vdW-DF-C09 predicts that NbWN2Cl2 (space group Cm) has a mean atomic volume of 14.8 Å^3/atom. DFT (r2SCAN) predicts that Ti3MoN2 (space group Imm2) (uniaxial strain ∥ [010]: -1.5%) has a mean atomic volume of 12.4 Å^3/atom. DFT-PBE gives ordered Sn0.5Ge0.5Se2 (space group Cmmm) a N(E) within ~0.2 eV of EF of 0.451 states/eV per atom. DFT-PBEsol gives In2TlGaTe4 (space group I222) ((100)-plane biaxial strain: -1.2%) an energy relative to the unstrained structure of 1.716 meV atom⁻¹ and an average in-plane stress (σxx + σyy)/2 (tensile > 0) of -0.657 GPa. When TiO2 (rutile, P42/mnm) at ambient pressure is measured, the static permittivity is 100 (static). DFT-PBE gives rutile TiO2 (space group P42/mnm) (at 7.5 GPa) (remark: doubtful) an εs of 296.9. DFT (r2SCAN) predicts that TaNbO5 (space group Cmmm) has a calculated Eg^dir of 1.755 eV. DFT (r2SCAN) gives ordered InTe0.5S0.5 (space group Fmmm) ((001)-plane biaxial strain: +1%) a mean atomic volume of 30.6 Å^3/atom. EAM (force field) gives MgAg (space group R-3m) ((0001)-plane biaxial strain: -4.5%) (remark: doubtful: it relaxed to a cell whose proportions differ from the given one's by over 8%) an energy relative to the unstrained structure of 40.42 meV atom⁻¹ and an average in-plane stress (σxx + σyy)/2 (tensile > 0) of -8.546 GPa. RPBE gives rocksalt hafnium carbide (space group Fm-3m) (remark: without LO-TO splitting) an ω_max(Γ) of 424 1/cm. DFT-PBEsol gives LaSbRu2O6 (space group R32) a volumetric mass density of 7.849 g/cm3, a mean NN distance of 2.080 angstrom, a cell length a of 5.706 angstrom, a length of lattice vector c of 12.58 angstrom and an average of the 6 shortest interatomic distances from the Ru site of 2.032 angstrom. Experiment gives ZrN (Fm-3m) a volume of 11.99 Å³/atom (diffraction). DFT-PBEsol gives ZrN (zirconium nitride) (space group P63/mmc) a mean atomic volume of 12.3 Å^3/atom. DFT (LDA) predicts that ZnSiO3 (space group Ibam) (started as C2/c) has a structural energy difference relative to the Ibam form of 0.000 meV atom⁻¹. DFT-PBE gives a sheet of Re2S3Se a N(E) within ~0.2 eV of EF of 0.253 states/eV per atom. DFT-PBE predicts that ScAlO3 (scandium aluminate) (space group I4/mcm) has an electron effective mass m* of 1.21 mₑ. DFT-PBEsol predicts that HfCo2 (space group Fd-3m) (remark: doubtful) has a magnetization M of 0.14 μB per atom. rVV10 predicts that NbWTe4 (space group P-6m2) (remark: without LO-TO splitting) has an ω_max(Γ) of 244 1/cm. PET-MAD-S 1.6+D3(BJ) (machine-learned potential) gives LaYN2 (space group C2/m) a mean atomic volume of 16.2 Å^3/atom. As measured, unstrained SrS (Fm-3m) has a band gap of 4.1 eV (298 K). DFT-PBEsol gives rocksalt strontium sulfide (uniaxial strain ∥ [001]: +1%) a calculated electronic band gap of 2.30 eV. DFT (LDA) predicts that YSc2In2N5 (space group Imm2) (-2% biaxial strain in the (001) plane) (remark: doubtful) has an average high-frequency dielectric constant of 9.874 and a long-wavelength refractive index n∞ averaged over polarisation directions of 3.142. In experiments on unstrained Sc2PbS4 (Pnma), the volume is 21.40 Å³/atom (diffraction). MACE-MPA-0 (machine-learned potential) predicts that Sc2PbS4 (space group Pnma) (uniaxial strain ∥ [001]: +1%) has a mean atomic volume of 22.0 Å^3/atom. DFT-PBEsol gives tetragonal zirconia a ΔE vs. fluorite phase of -20.78 meV atom⁻¹. DFT-PBE predicts that VAl5 (space group R-3c) has a ΔHf of -0.17 eV atom⁻¹. DFT (r2SCAN) predicts that Fe5PtNi4 (space group P4/mmm) has a mean atomic volume of 11.8 Å^3/atom. Experimentally, unstrained SiC (F-43m) has a volume of 10.35 Å³/atom (diffraction). MACE-MPA-0 (machine-learned potential) gives zincblende silicon carbide ((001)-plane biaxial strain: +1.5%) a mean atomic volume of 10.7 Å^3/atom.